DFT results

Na2YCuI5Br in P1 by HSE06 → theoretical bandgap 3.85 eV
Ta2V2CN3 in Pm by LDA → density of electronic states g(E) within roughly 0.2 eV on either side of the Fermi level 0.519 states/eV per atom
CdMg3Te4 in Pmm2 by r²SCAN → static dielectric constant ε0 8.0
monoclinic Sn₃S₂BrCl in #8 by LDA (remark: doubtful: it relaxed to a cell whose proportions differ from the given one's by over 8%; without LO-TO splitting) → highest phonon wavenumber at q = 0 (without LO–TO splitting) 239 cm⁻¹
Pd2CuIn in P4/mmm by HSE03 → cell volume per atom 15.5 A^3/atom
tetragonal Ba₄SiP in #123 by PBEsol → theoretical bandgap 0.00 eV
orthorhombic LaTaO₄ (lanthanum tantalate) in #36, ε_biax = -2.4% in the (010) plane by r²SCAN → cell volume per atom 13.4 A^3/atom [observed: unstrained LaTaO4 (Cmc21): volume = 13.72 Å³/atom (diffraction)]
ilmenite-type ZnTiO3 in R-3 by LAK → cell volume per atom 10.7 A^3/atom